r2SCAN0 gives monoclinic Y2Mo4O15 (space group P21/c, no. 14) (single point on the r2SCAN geometry) a calculated band gap of 5.84 eV. Experiment gives it an optical gap of 3.5 eV (roughly, from a Tauc plot for an indirect gap, at an unstated temperature, by diffuse reflectance, on a powder).